DFT results

compound & symmetry & system & functional & computed band gap [eV] & experiment \\
\hline
Hf2SnSiO8 & I-4m2, no. 119 & - & WC & 3.49 & - \\
4H-SiC & P63mc & -0.5% biaxial strain in the (10-10) plane & PBE0@PBE & 3.78 & unstrained SiC (4H polytype, P63mc): band gap = 3.26 eV \\
La2NiO4 & Fmmm, no. 69 & - & HSEsol & 2.49 & La2NiO4 (phase not stated): optical gap = 4.0 eV (charge-transfer gap, approximate) \\
tetragonal AgI & - & +1.5% (001) biaxial strain & r2SCAN0 & 3.21 & unstrained AgI (wurtzite, P63mc): band gap = 2.8 eV (300 K) \\
In5GaBi6 & P-4m2, no. 115 & - & r2SCAN & 0.00 & - \\
polar orthorhombic ZrO2 & - & - & PBE & 3.93 & ZrO2 (P21/c): band gap = 5.5 eV \\
WReSe4 & - & nanosheet & WC & 0.00 & - \\
W2MoGe3Si3 & Cm, no. 8 & +1.5% (001) biaxial strain & PBE & 0.00 & - \\
InSi2VO8 & I-4m2, no. 119 & - & mBJ & 1.75 & - \\
AlBN2 & Amm2 & at 1.5 GPa & HSE06 & 3.84 & - \\
ScNiBi & F-43m, no. 216 & using the ScNiSb cell parameters & mBJ & 0.18 & - \\
AlB3N3P & Imm2, no. 44 & - & optB88-vdW & 1.28 & - \\